{"formula": "SnS2 (tin(IV) sulfide)", "sg": "P42/nmc", "xc": "r2SCAN+rVV10", "volume per atom [Å^3/atom]": 25.8}
{"formula": "Ti3TaIn2", "sg": "P4/mmm", "xc": "HSE06", "remark": "doubtful: it includes the strain energy of another functional's geometry", "formation energy per atom [eV atom⁻¹]": -0.17}
{"formula": "TaTiMo10", "sg": "C2/m", "xc": "HSE06", "calculated electronic band gap [eV]": 0.00}
{"formula": "Be2SnGeAs4", "sg": "I-4", "case": "-1% biaxial strain in the (001) plane", "xc": "r2SCAN", "lowest Γ-point phonon frequency excluding acoustic modes (imaginary reported as negative) [1/cm]": 91.85}
{"formula": "Ra2YMoO6", "sg": "Fm-3m", "case": "(001) in-plane biaxial strain of +1.5%, no out-of-plane cell relaxation", "xc": "LDA", "DOS within ~0.2 eV of EF [states/eV per atom]": 0.376}
{"formula": "ordered AgIn0.5Ga0.5Se0.5Te1.5", "sg": "P1", "xc": "MACE-MPA-0 (machine-learned potential)", "volume per atom [Å^3/atom]": 31.8}
{"formula": "Rb2YH5", "sg": "I4mm", "xc": "HISS", "remark": "without LO-TO splitting", "highest Γ-point phonon frequency [1/cm]": 1364}
{"formula": "Sc4Pd3PtZn2", "sg": "Cm", "xc": "PBEsol", "polycrystalline P-wave velocity [km s⁻¹]": 4.745, "aggregate shear-wave velocity VS [km s⁻¹]": 2.264, "elastic Debye temperature θD [K]": 291.5}
{"formula": "2H-niobium disulphide", "sg": "P63/mmc", "case": "+3% strain along [11-20], no Poisson relaxation", "xc": "r2SCAN+D3(BJ)", "remark": "without LO-TO splitting", "highest Γ-point phonon frequency [1/cm]": 392, "observed": "unstrained NbS2 (3-layer polytype, R3m): highest zone-centre phonon = 450 cm⁻¹ (Raman spectroscopy)"}
{"formula": "ordered Sn0.4Si0.4Ge0.2", "sg": "R3m", "case": "uniaxial strain ε = -0.8% along [0001]", "xc": "r2SCAN", "cell parameter a [Å]": 4.209, "unit cell dimension c [Å]": 51.17, "crystallographic density Dx [g/cm^3]": 4.649, "avg. NN distance rNN [Å]": 2.500, "minimum first-shell distance around Ge [Å]": 2.382, "largest Ge–ligand distance in the first coordination shell [Å]": 2.603}
{"formula": "Ge4Si3C", "sg": "Pm", "case": "(100) in-plane biaxial strain of -3.6%, no out-of-plane cell relaxation", "xc": "HSE12", "DOS within ~0.2 eV of EF [states/eV per atom]": 0.053, "strain energy Es [meV atom⁻¹]": 39.37, "average in-plane stress (σxx + σyy)/2 (tensile > 0) [GPa]": -10.18}
{"formula": "InSbTe2", "sg": "P4/mmm", "xc": "MACE-MPA-0 (machine-learned potential)", "Voigt–Reuss–Hill shear modulus [GPa]": 14.10, "Young's modulus (Voigt–Reuss–Hill average) [GPa]": 37.27, "second-order elastic constant C11 [GPa]": 52.16, "second-order elastic constant C12 [GPa]": 38.52, "second-order elastic constant C13 [GPa]": 13.00, "second-order elastic constant C33 [GPa]": 79.35}
{"formula": "Sr3NF3", "sg": "P21/m", "xc": "PBEsol+D3", "electron band mass [m_0]": 0.44}
{"formula": "YScAu", "sg": "I4mm", "xc": "PBEsol", "remark": "without LO-TO splitting", "highest Γ-point phonon frequency [1/cm]": 173}
{"formula": "Zr8CuRuRh2", "sg": "I4/mmm", "xc": "PET-MAD-S 1.6 (machine-learned potential)", "lowest Γ-point phonon frequency excluding acoustic modes (imaginary reported as negative) [1/cm]": 64.11}
{"formula": "CaCd2ZnTe4", "sg": "R3m", "xc": "HISS", "electron band mass [m_0]": 0.14}
{"formula": "Ti4TaPd3", "sg": "P4/mmm", "xc": "PBEsol", "bulk elastic modulus [GPa]": 168}
{"formula": "Ag2SbTe", "sg": "P-6m2", "xc": "MACE-MPA-0 (machine-learned potential)", "lowest Γ-point phonon frequency excluding acoustic modes (imaginary reported as negative) [1/cm]": 55.42}
{"formula": "CsLiCdS2", "sg": "I-4m2", "xc": "PBEsol", "bulk elastic modulus [GPa]": 28}
{"formula": "Na2SrPbI6", "sg": "R3", "xc": "PET-OMat-S (machine-learned potential)", "second-order elastic constant C44 [GPa]": 6.81, "VRH Poisson's ratio": 0.327, "polycrystalline P-wave velocity [km s⁻¹]": 2.267, "aggregate shear-wave velocity VS [km s⁻¹]": 1.149, "elastic Debye temperature θD [K]": 109.2}
{"formula": "La2AgAuO6", "sg": "Pm", "xc": "r2SCAN", "harmonic average of the effective mass of holes over crystal directions [m_0]": 2.371, "maximum phonon frequency at Γ (simulation cell) [1/cm]": 646.4, "alloy formation enthalpy from the Ama2 parent compounds LaAuO3 and LaAgO3 [meV atom⁻¹]": -2.788}
{"formula": "cubic titanium monocarbide", "case": "uniaxial strain ε = +1.5% along [110]", "xc": "LDA", "volume per atom [Å^3/atom]": 9.8, "observed": "unstrained TiC (Fm-3m): volume = 10.13 Å³/atom (diffraction)"}
{"formula": "CuAuTe2", "sg": "P3m1", "xc": "revTPSS", "formation energy per atom [eV atom⁻¹]": 0.16}
{"formula": "TaNb4", "sg": "R-3m", "case": "on the lattice of TaMo4", "xc": "r2SCAN", "remark": "without LO-TO splitting", "highest Γ-point phonon frequency [1/cm]": 236}
{"formula": "ScTaP2", "sg": "P4/mmm", "xc": "HSE06", "elastic Debye temperature θD [K]": 444.4}
{"formula": "HfRuSb", "sg": "F-43m", "xc": "HSE06", "calculated electronic band gap [eV]": 0.00}
{"formula": "MnRe3Ga4Si4", "sg": "I4mm", "case": "uniaxial strain ε = -1.5% along [110]", "xc": "r2SCAN", "mean transverse strain ε_trans [%]": 0.372}
{"formula": "Cu2HgSnSe2Te2", "sg": "Fmm2", "case": "+1% uniaxial strain along [010], other dimensions held", "xc": "r2SCAN", "remark": "without LO-TO splitting", "highest Γ-point phonon frequency [1/cm]": 204}
{"formula": "SiSe2 (silicon(IV) selenide)", "sg": "P21/c", "xc": "r2SCAN+D3(BJ)", "maximum phonon frequency at Γ (simulation cell) [1/cm]": 483.7}
{"formula": "MoVFeAl", "sg": "P4mm", "case": "in the MoMnFeAl lattice", "xc": "r2SCAN", "DOS within ~0.2 eV of EF [states/eV per atom]": 0.570, "⟨vF⟩ [10⁵ m/s]": 2.995, "spin polarization near EF [%]": 23.41, "highest spin magnetic moment among all atomic sites [μ_B]": 1.733}
{"formula": "FrLuSe2", "sg": "R-3m", "xc": "HSE06", "formation energy per atom [eV atom⁻¹]": -1.83}
{"formula": "Mg2ZrAu4Ge", "sg": "P4/mmm", "xc": "PBEsol", "volume per atom [Å^3/atom]": 18.0}